Task: estimate the r2SCAN meta-GGA result for Al3GaAs4 (P-43m) (+1.5% biaxial strain in the (111) plane).
Answer: calculated smallest direct gap 1.328 eV
In the lab, unstrained Ga0.25Al0.75As (alloy, F-43m) shows a smallest direct gap of 2.42 eV (300 K, Schottky barrier photoresponse).

Q: What does GLLB-SC give for ZnHgS2 (P-4m2) (+1.5% uniaxial strain along [100], other dimensions held)?
A: The calculated smallest direct gap is 1.394 eV.

Q: What does HSE06 hybrid DFT give for PbS2Zn (P-6m2)?
A: The calculated smallest direct gap is 1.817 eV.

Task: estimate the PBE0 result for Ge2N2O (Cmc21) (+2% (100) biaxial strain).
Answer: calculated smallest direct gap 4.741 eV

Q: What does GW (G₀W₀@PBE) give for InGa2AlO6 (R3)?
A: The calculated smallest direct gap is 4.657 eV.

Task: estimate the vdW-DF result for anatase HfO2 (I41/amd) (+1% (001) biaxial strain).
Answer: calculated smallest direct gap 4.524 eV
Measurements on unstrained HfO2 (phase not stated) find a smallest direct gap of 5.9 eV.

Task: estimate the HSE06 hybrid DFT result for a sheet of HfZrS4 (+1.5% biaxial strain in its plane).
Answer: calculated smallest direct gap 2.157 eV

Q: What does r2SCANh give for BInN4Sc2 (Cm) (+1.5% (010) biaxial strain)?
A: The calculated smallest direct gap is 1.696 eV.

Task: estimate the r2SCAN0 result for CaMg3H8 (Immm) (at 1.5 GPa).
Answer: calculated smallest direct gap 5.623 eV

Task: estimate the HSE06@PBE result for AgCl6Cs2Y (Fm-3m).
Answer: calculated smallest direct gap 5.962 eV

Task: estimate the HSE06@PBE result for MgO2Zn (P-4m2) (under 4 GPa).
Answer: calculated smallest direct gap 3.854 eV
Experimentally, MgO2Zn (alloy, P63mc) has a band gap of 4.5 eV (film).

Q: What does HSE06@PBE give for In2S3 (R-3c) ((11-20)-plane biaxial strain: +3%, cell clamped out of plane) (remark: doubtful: the step to a band edge, which was taken from another method's bands, may not hold here)?
A: The calculated smallest direct gap is 1.125 eV.
Experiment gives unstrained In2S3 (β, tetragonal, spinel type, I41/amd) a smallest direct gap of 2.03 eV.

Task: estimate the GW (G₀W₀@PBE) result for Al2As2GaP (P3m1).
Answer: calculated smallest direct gap 2.288 eV

Q: What does GW (G₀W₀@PBE) give for LaScAl2O6 (R32)?
A: The calculated smallest direct gap is 6.037 eV.

Q: What does HSE06 hybrid DFT give for AgCl6Cs2Sc (Fm-3m)?
A: The calculated smallest direct gap is 5.076 eV.

Q: What does DFT-LDA give for La2Ti2O7 (Cmc21) (+4.5% shear strain between [001] and [100])?
A: The calculated smallest direct gap is 2.899 eV.
In the lab, unstrained La2Ti2O7 (monoclinic perovskite, P21) shows a band gap of 3.8 eV.

Q: What does HSE06@PBE give for a sheet of GeSb2SeTe3?
A: The calculated smallest direct gap is 0.734 eV.

Q: What does DFT-LDA give for Al2In3P5 (I-4m2)?
A: The calculated smallest direct gap is 1.113 eV.
In the lab, Al2In3P5 (alloy, P63mc) shows a band gap of 2.23 eV (nanostructure, 300 K, photoluminescence).

Task: estimate the GW (G₀W₀@PBE) result for BaO3Ti (Amm2) (+3% (001) biaxial strain).
Answer: calculated smallest direct gap 3.834 eV
When unstrained BaO3Ti (tetragonal, P4mm) is measured, the smallest direct gap is 3.13 eV (single crystal, 298 K, from k^2 extrapolation, optical absorption edge).

Task: estimate the DFT (PBE) result for Ruddlesden-Popper O4Sr2Ti (under 15 GPa).
Answer: calculated smallest direct gap 2.223 eV

Task: estimate the HSE03 result for GeO4Ti (P321) (at the lattice parameters of GeSiO4).
Answer: calculated smallest direct gap 5.321 eV

Task: estimate the mBJ result for As4Mg2SiSn (I-4) (-2% (110) biaxial strain).
Answer: calculated smallest direct gap 1.871 eV

Q: What does HSE06 hybrid DFT give for AsGa2In2P3 (R3m) (+3% [0001] uniaxial strain, lateral dimensions fixed)?
A: The calculated smallest direct gap is 0.740 eV.

Task: estimate the DFT-LDA result for InS (R3m).
Answer: calculated smallest direct gap 0.667 eV
In the lab, InS (Pnnm) shows a smallest direct gap of 2.45 eV (single crystal, 290 K, electroreflectance).